PET-OMat-S (machine-learned potential) run on Cu₂NiPt in I4̄m2, No. 119 finished: lowest optical phonon at the zone centre (negative if imaginary) = 138.9 cm⁻¹
HSE run on AgCa₂Cd in Fm3̄m, No. 225 finished: lowest optical phonon at the zone centre (negative if imaginary) = 56.29 cm⁻¹
r²SCAN run on Au₃LiY₄ in P4/mmm, No. 123, biaxially strained by +1.2% in the (001) plane finished: lowest optical phonon at the zone centre (negative if imaginary) = 34.16 cm⁻¹
EAM (force field) run on AuTa₄ in I4/m, No. 87, +2% biaxial (110) strain at constant perpendicular cell length (remark: doubtful: it relaxed to a cell whose proportions differ from the given one's by over 8%) finished: lowest optical phonon at the zone centre (negative if imaginary) = 81.89 cm⁻¹
r²SCAN run on Al2GeSe in I-42d, +3% biaxial strain in the (001) plane finished: lowest optical phonon at the zone centre (negative if imaginary) = 97.07 cm⁻¹, mean electronic relative permittivity = 9.431, long-wavelength refractive index (mean over directions) = 3.071
r²SCAN run on GaInMgS₂Te₂ in P1, No. 1 finished: lowest optical phonon at the zone centre (negative if imaginary) = 68.10 cm⁻¹, mean electronic relative permittivity = 6.358, long-wavelength refractive index (mean over directions) = 2.522
r²SCAN run on yttrium orthoaluminate in Pnma, No. 62, +2.4% uniaxial deformation along [100] finished: lowest optical phonon at the zone centre (negative if imaginary) = 131.4 cm⁻¹, mean electronic relative permittivity = 3.830, long-wavelength refractive index (mean over directions) = 1.957 [measured: unstrained YAlO3 (Pnma): refractive index = 1.95 (298 K, Ce-activated); unstrained YAlO3 (orthorhombic distorted perovskite (Pbnm), Pnma): electronic permittivity = 3.625 (single crystal, along b, 300 K, spectroscopic ellipsometry)]
HSE run on LaPt₂Sc in Amm2, No. 38 finished: lowest optical phonon at the zone centre (negative if imaginary) = 58.87 cm⁻¹
r²SCAN run on Cl₆In₂LaRb in R3, No. 146, biaxially strained by +1.6% in the (101̄0) plane finished: lowest optical phonon at the zone centre (negative if imaginary) = 32.18 cm⁻¹, mean electronic relative permittivity = 3.049, long-wavelength refractive index (mean over directions) = 1.746
DFT-LDA run on AuCuK₂Te₂ in C2/m, No. 12 finished: lowest optical phonon at the zone centre (negative if imaginary) = 11.97 cm⁻¹
GGA-PBEsol run on orthorhombic lanthanum gallate in Pnma, No. 62 finished: lowest optical phonon at the zone centre (negative if imaginary) = 75.16 cm⁻¹, mean electronic relative permittivity = 5.076, long-wavelength refractive index (mean over directions) = 2.253
r²SCAN run on Ir₂Pb₃Sn in Pn3̄m, No. 224 finished: lowest optical phonon at the zone centre (negative if imaginary) = 44.49 cm⁻¹
HSE run on HgMg₄Se₄Te in Imm2, No. 44 finished: lowest optical phonon at the zone centre (negative if imaginary) = 30.27 cm⁻¹
GGA-PBEsol run on Fe₂NiW in P4/mmm, No. 123, at a pressure of 2.5 GPa finished: lowest optical phonon at the zone centre (negative if imaginary) = 157.9 cm⁻¹
GGA-PBEsol run on Al2BP3 in I-4m2, +4.5% shear strain between [001] and [110] finished: lowest optical phonon at the zone centre (negative if imaginary) = 117.7 cm⁻¹, mean lattice thermal conductivity at 300 K = 40.51 W/(m K), lattice thermal conductivity across the c axis at 300 K = 43.74 W/(m K), mean lattice thermal conductivity at 300 K with a single isotope of each element = 40.81 W/(m K)
PET-MAD-S 1.6 (machine-learned potential) run on MgTiZr₂ in P4/mmm, No. 123 finished: lowest optical phonon at the zone centre (negative if imaginary) = 98.84 cm⁻¹
r²SCAN run on stannite CdCu₂SnTe₄, -1.6% uniaxial deformation along [001] finished: lowest optical phonon at the zone centre (negative if imaginary) = 43.41 cm⁻¹
GGA-PBEsol run on Ir₂MgTa in Pmmm, No. 47 finished: lowest optical phonon at the zone centre (negative if imaginary) = 99.54 cm⁻¹
HSE run on Sc2RuPd in P4/mmm finished: lowest optical phonon at the zone centre (negative if imaginary) = 132.3 cm⁻¹
GGA-PBEsol run on Ag₂Ga₂S₃Te in C2, No. 5, +3% biaxial (001) strain at constant perpendicular cell length finished: lowest optical phonon at the zone centre (negative if imaginary) = 36.34 cm⁻¹
HSE run on LiY2AuO2Te2 in P-4m2 finished: lowest optical phonon at the zone centre (negative if imaginary) = 35.13 cm⁻¹
SevenNet-0 (machine-learned potential) run on Ti₂V₂W₃ in R3̄m, No. 166 finished: lowest optical phonon at the zone centre (negative if imaginary) = 82.50 cm⁻¹
r²SCAN run on CuGeY in P6₃mc, No. 186 (remark: doubtful) finished: lowest optical phonon at the zone centre (negative if imaginary) = 30.12 cm⁻¹
GGA-PBEsol run on MgPdPtSi in F4̄3m, No. 216 finished: lowest optical phonon at the zone centre (negative if imaginary) = 95.92 cm⁻¹